Simulation summary

formula, space group, case, theory, remark, result, lab value
GaAl4PAs4, "R3m, rhombohedral", -, WC, -, theoretical smallest direct gap 1.463 eV, -
Cu2SrCaMg2Si2N6, "C2, monoclinic", -, hybrid DFT (HSE06), -, theoretical smallest direct gap 3.051 eV, -
barium indium gallium oxide (Ba2InGaO5), "Cm, monoclinic", "biaxial ε_∥ = -0.5%, (001) plane", hybrid DFT (HSE06), -, theoretical smallest direct gap 3.792 eV, -
lead titanium selenide (PbTiSe3), "Amm2, orthorhombic", -, CAM-B3LYP, -, theoretical smallest direct gap 3.765 eV, -
Li2SrNb2O7, I4/mmm, "+1% biaxial strain in the (001) plane, other dimensions held", mTASK, -, theoretical smallest direct gap 3.054 eV, -
HfSSe, "P6_3mc, hexagonal", +0.75% axial strain in the [1-100] direction, DFT (LDA), -, theoretical smallest direct gap 1.296 eV, -
germanium disulphide, "P4_2/nmc, tetragonal", -, HSE06+D3, -, theoretical smallest direct gap 2.634 eV, -
Ge2Bi2Se5, -, two-dimensional structure, evGW0@PBEsol, -, theoretical smallest direct gap 1.041 eV, -
CdZrO3, Pnma, at 20 GPa, optB88-vdW, -, theoretical smallest direct gap 3.196 eV, -
antiperovskite Sr3SnO, Pm-3m, +1.5% shear strain between [110] and [001], hybrid DFT (HSE06), -, theoretical smallest direct gap 0.216 eV; energy relative to the unstrained cell 0.814 meV/atom; shear stress 0.642 GPa, -
lithium calcium lead chloride (Li2CaPbCl6), "R3, rhombohedral", -1.5% axial strain in the [0001] direction, hybrid DFT (HSE06), -, "theoretical smallest direct gap 5.210 eV; energy relative to the unstrained cell 0.504 meV/atom; uniaxial stress, positive in tension -0.352 GPa", -
C6H12N2PdS4, P-1, -1% biaxial strain in the (100) plane, rVV10, -, theoretical smallest direct gap 2.058 eV, -
cadmium lead oxide (Cd3Pb5O8), "Cm, monoclinic", -, DFT (PBEsol), -, theoretical smallest direct gap 1.381 eV, -
C2N4O4Te3, "C2/c, monoclinic", +3% axial strain in the [100] direction, r²SCAN+D3(BJ), -, theoretical smallest direct gap 0.712 eV, -
C16H4Cl4N4, "P-1, triclinic", -, MVS, -, theoretical smallest direct gap 1.865 eV, -
tin lead oxide (Sn3PbO8), "Pm, monoclinic", "biaxial ε_∥ = +2%, (001) plane", hybrid DFT (HSE06), -, theoretical smallest direct gap 1.882 eV; median energy of the optical transitions 8.777 eV, -
Mg2SbAs3, "Cmc2_1, orthorhombic", -, rVV10, -, theoretical smallest direct gap 0.567 eV, -
Ba4Zn2PNAs2, Pm, -, GW (G₀W₀@HSE06), -, theoretical smallest direct gap 1.340 eV, -
C22H14N2O2S, "C2/c, monoclinic", -, PBE0-1/3, -, theoretical smallest direct gap 3.844 eV, -
C17H15NO4, "P1, triclinic", at p = 1.5 GPa, DD-RSH-CAM, -, theoretical smallest direct gap 4.936 eV, -
C14H4S12, "P2_1, monoclinic", -0.8% axial strain in the [100] direction, DD-r²SCANH, -, theoretical smallest direct gap 2.983 eV, -
copper indium tin telluride (CuInSnTe4), "I-4, tetragonal", -, GW (G₀W₀@r²SCAN), -, theoretical smallest direct gap 1.052 eV, -
scandium bismuth oxide (ScBiO3), "Cc, monoclinic", at p = 2.5 GPa, hybrid DFT (HSE06), -, theoretical smallest direct gap 3.894 eV, -
Cs2Hg2Br2I3Cl, "Pm, monoclinic", +0.8% axial strain in the [001] direction, hybrid DFT (HSE06), doubtful: it relaxed to a cell whose proportions differ from the given one's by over 8%, "theoretical smallest direct gap 3.440 eV; energy relative to the unstrained cell 0.139 meV/atom; uniaxial stress, positive in tension 0.034 GPa", -
SnSe, P21/m, -, HISS+SOC, -, theoretical smallest direct gap 1.174 eV; hole mass (harmonic mean over directions) 0.149 m_e, "SnSe (Pnma): hole mass 0.35 m_e (photoemission); SnSe (orthorhombic layered, Pnma): smallest direct gap 1.06 eV (single crystal, 300 K, spectroscopic ellipsometry)"
bismuth tungsten oxide, "Aea2, orthorhombic", "biaxial ε_∥ = -1.5%, (001) plane", hybrid DFT (HSE06), -, "theoretical smallest direct gap 3.422 eV; energy relative to the unstrained cell 3.740 meV/atom; mean in-plane stress, positive in tension -2.825 GPa", -
beta-mercury(II) sulfide, -, -, ωB97X, -, theoretical smallest direct gap 4.573 eV, "HgS (F-43m): optical gap 0.54 eV (film, absorption edge from transmission and reflection)"
CdHg2S2Se, R3m, "-2.25% biaxial strain in the (0001) plane, other dimensions held", DFT (r2SCAN), doubtful: the gap is so narrow that the bands may be crossed or inverted, theoretical smallest direct gap 0.102 eV, -
auric chloride, "P2_1/c, monoclinic", at p = 0.5 GPa, evGW0@r²SCAN, -, theoretical smallest direct gap 3.546 eV, -
SnAs4Se7, "P-3m1, trigonal", "uniaxial strain ∥ [11-20]: +2.4%, transverse dimensions constant", hybrid DFT (HSE06), -, theoretical smallest direct gap 0.593 eV, -
C7H9N, "C2/c, monoclinic", at p = 3 GPa, rVV10, -, theoretical smallest direct gap 3.558 eV, -
lead cadmium selenide (PbCd4Se5), "Imm2, orthorhombic", -4.5% axial strain in the [001] direction, HSE12, -, theoretical smallest direct gap 2.461 eV, -